Calculated properties

With PET-MAD-S 1.6 (machine-learned potential), we obtain for Cu₅Ag₃ in I4/mmm, #139 a cell volume per atom of 13.7 Å³ per atom. With DFT (PBE), we obtain for Zr₈CN₇ in Fm3̄m, #225 a cell volume per atom of 12.3 Å³ per atom. With SevenNet-0 (machine-learned potential), we obtain for CaCdC₂O₆ in R3̄, #148 a cell volume per atom of 12.4 Å³ per atom. Calculations on AuCu in Pmmn, #59 with DFT (PBEsol) yield a cell volume per atom of 14.5 Å³ per atom. As measured, AuCu (P4/mmm) has a volume of 14.39 Å³/atom (diffraction). With MACE-MPA-0 (machine-learned potential), we obtain for CuAlTi₂O₆ in R3, #146 a cell volume per atom of 10.1 Å³ per atom. Calculations on defect chalcopyrite zinc indium telluride with rSCAN yield a cell volume per atom of 34.1 Å³ per atom. Calculations on Pb2ZrTiO6 in P4mm with SevenNet-0 (machine-learned potential) yield a cell volume per atom of 14.4 Å³ per atom. Calculations on L12 CuNi₃ with EAM (force field) yield a cell volume per atom of 11.3 Å³ per atom. With DFT (PBE), we obtain for CsPbBrCl₂ perovskite in P4/mmm, #123 a cell volume per atom of 39.7 Å³ per atom. With PBE+U, we obtain for AlGaZnO₄ in Imma, #74 a cell volume per atom of 10.3 Å³ per atom. With DFT (r2SCAN), we obtain for SnSiO₄ in Cmmm, #65 a cell volume per atom of 9.9 Å³ per atom. Calculations on Hf3ZrAl4N8 in P-3m1 with DFT (PBE) yield a cell volume per atom of 10.5 Å³ per atom. Calculations on LuSc₂N₃ in Immm, #71 with DFT (PBE) yield a cell volume per atom of 12.2 Å³ per atom. Calculations on Sn₂S₃Te in Pmc2₁, #26 with PBE+D3(BJ) yield a cell volume per atom of 25.0 Å³ per atom. Calculations on AlIn₂Ga₂P₃As₂ in Cm, #8 with PET-OMat-S (machine-learned potential) yield a cell volume per atom of 24.0 Å³ per atom. With PET-MAD-S 1.6 (machine-learned potential), we obtain for SnS₂ (tin disulfide) in Fd3̄m, #227 a cell volume per atom of 23.6 Å³ per atom. Calculations on Au3NbSe2S2 in Cmm2 with DFT (r2SCAN) yield a cell volume per atom of 26.8 Å³ per atom. With DFT (PBE), we obtain for MgZn₃Sn₂O₈ in R3̄m, #166 a cell volume per atom of 11.9 Å³ per atom. With PET-OMAD-S (machine-learned potential), we obtain for alpha-CTa₂ a cell volume per atom of 13.6 Å³ per atom. Measurements on it find a volume of 13.77 Å³/atom (293 K, diffraction). With DFT (PBE), we obtain for NiAs-type chromium antimonide a cell volume per atom of 20.5 Å³ per atom. Experiment gives it a volume of 19.88 Å³/atom (diffraction). With PBE+D3(BJ), we obtain for CuGaIBr₃ in Cm, #8 a cell volume per atom of 26.7 Å³ per atom. Calculations on YScB₄ in Immm, #71 with DFT (PBEsol) yield a cell volume per atom of 10.9 Å³ per atom. With DFT (r2SCAN), we obtain for In3GaTe4 in I-42m a cell volume per atom of 32.2 Å³ per atom. Calculations on Cd2I3Cl in R-3m with PBE+D3(BJ) yield a cell volume per atom of 33.5 Å³ per atom.